DFT results

crystal  symmetry  system  functional  remark  result  measured
ScHfBi2  #164  -  r2SCAN+rVV10  -  ΔE_f -0.55 eV/atom  -
LiH2AsO4  #5  -  r2SCAN+D4  -  ρ 2.96 g/cm^3; decomposition energy (negative if stable) 38 meV/atom  -
KNbSe2  P-6m2  -  r2SCAN+rVV10  -  ΔE_f -1.19 eV/atom  -
NaCuS  #194  -  r²SCAN  -  cell volume per atom 17.7 Å3/atom  -
InSiS3  P-31m  -  optB86b-vdW  -  ρ 3.63 g/cm^3; decomposition energy (negative if stable) 2 meV/atom  -
NaAgAu2Hf2O6  #12  -  r²SCAN  -  modulus of rigidity 36 GPa; Young's modulus (Y) 97 GPa  -
Ca15HfSn16O48  #146  -  B3LYP  -  ΔE_f -2.36 eV/atom  -
Ti6Ru3ZnAl2  #139  -  r²SCAN  -  bulk modulus B_0 170 GPa  -
(SF6)(F2)  R-3  (14-50) surface  r2SCAN+rVV10  -  surface formation energy 0.09 J/m2  -
VW11O33  #1  -  r²SCAN  -  ρ 7.04 g/cm^3; decomposition energy (negative if stable) 27 meV/atom; cohesive energy (E_coh) 6.44 eV/atom; electronic density of states at the Fermi level N(E_F) 0.19 per eV per atom  -
In2VO4(AsO4)  Pmc21  -  r²SCAN  -  ΔE_f -1.93 eV/atom  -
tetragonal Mg2TiO4  -  -  GGA-PBEsol  -  bulk modulus B_0 154 GPa  Mg2TiO4 (cubic inverse spinel, Fd-3m): bulk modulus = 152 GPa (ultrasonic measurements)
BaPdSe  #198  -  r²SCAN  -  bulk modulus B_0 49 GPa  -
Co2OsGe4Te2  #14  (100) surface plane, without spin polarization  r²SCAN  -  ionization potential (IP) 5.08 eV  -
Mg4Hf4Zr8N16H  I4mm  -  r²SCAN  -  ΔE_f -1.69 eV/atom  -
RbCdAs  P4/nmm  -  DD-RSH-CAM with spin-orbit coupling  -  theoretical E_g^dir − E_g (DD-RSH-CAM) 0.06 eV  -
RbTaNb2O8  #36  -  r2SCAN+rVV10  -  ΔE_f -2.92 eV/atom  -
V2MnB2  P4/mbm  dilute Cu solute  r²SCAN  -  solution energy of Cu 0.90 eV; Cu solution enthalpy at saturation 1.25 eV; Cu-induced volume change per dopant atom 1.3 Å³; ΔH_sol(saturation) − ΔH_sol(elemental reference) 0.36 eV  -
Al2O3  #15  (10-1) surface plane  r²SCAN  -  surface formation energy 1.65 J/m2  Al2O3 (phase not stated): mean surface energy = 0.905 J/m² (face)
Pd2GaSn3  #54  (110) surface plane  r²SCAN  -  surface formation energy 0.74 J/m2  -
Nb3W2Si3C  #12  -  r2SCAN+rVV10  -  ρ 9.78 g/cm^3; decomposition energy (negative if stable) 55 meV/atom; cohesive energy (E_coh) 7.08 eV/atom; electronic density of states at the Fermi level N(E_F) 0.45 per eV per atom  -
Al2TiTe4  #160  (0001) surface plane  r2SCAN+rVV10  -  surface formation energy 0.13 J/m2  -
B2 TiFe  -  (221) surface plane, without spin polarization  r²SCAN  -  surface formation energy 3.25 J/m2  -
KV2O5  C2/m  -  r²SCAN  -  cell volume per atom 15.1 Å3/atom  -
CdZn7P16  #5  (001) surface plane  band alignment in G0W0 (on r2SCAN's bands)  from the mean of two faces 0.3 eV apart  IP (G0W0) 5.46 eV; depth of the G0W0 conduction band minimum below the vacuum level at the most stable surface 3.37 eV  -
La2WO6  #19  -  HSE  without LO-TO splitting  ω_max(Γ) 840 1/cm  -
Sr2C2O  #62  (001) surface plane  RPBE  -  E_ad of N using RPBE 0.22 eV  -
tetragonal WSi2  -  (101) surface plane  r²SCAN  -  WF 5.12 eV  WSi2 (I4/mmm): work function = 4.7 eV (approximate mid-value of reported values)
CaTh(PO4)2  Pnma  -  HSE  -  theoretical E_g^dir 7.21 eV; ρ 4.85 g/cm^3; decomposition energy (negative if stable) 10 meV/atom  CaTh(PO4)2 (brabantite, monazite type, P21/c): density = 5.27 g/cm³ (calculated from cell)
Ba12Sr4Ca7Mo8O45(BO3)  #1  -  HSE  the magnetic order is undecided  magnetic moment 0.01 Bohr magnetons per atom  -
T2-MgAl2C2  #164  -  GGA-PBEsol  -  ΔE_f -0.07 eV/atom  -
MnZn2P2  #164  -  r²SCAN  -  ΔE_f -0.31 eV/atom  -